CdSnBr6 (No. 148)
functional: DFT-r2SCAN
cell length a: 6.724 angstrom
lattice parameter c: 18.43 angstrom
density ρ: 4.907 g/cm^3
average nearest-neighbor distance: 2.660 angstrom

C2Cl3N (No. 36), pressure: 3 GPa
functional: HSE06+D3
cell length a: 6.776 angstrom
unit-cell parameter b: 6.707 angstrom
lattice parameter c: 9.500 angstrom
density ρ: 2.221 g/cm^3
average nearest-neighbor distance: 1.504 angstrom
average distance from the Cl site to its first coordination shell: 1.753 angstrom

WO3 (No. 221)
functional: DFT-HSE06
cell length a: 3.790 angstrom
density ρ: 7.072 g/cm^3
average nearest-neighbor distance: 1.895 angstrom
distance from tungsten to the closest atom in its first coordination shell: 1.895 angstrom
longest W bond length in the first coordination shell: 1.895 angstrom
measured: a = 3.772 Å (powder); WO3 (P21/c): density = 7.16 g/cm³ (crystalline, approximate)

CoCu5Pd3 (Imm2)
functional: DFT-PBEsol
cell length a: 3.536 angstrom
unit-cell parameter b: 8.030 angstrom
lattice parameter c: 7.895 angstrom
density ρ: 10.31 g/cm^3
average nearest-neighbor distance: 2.553 angstrom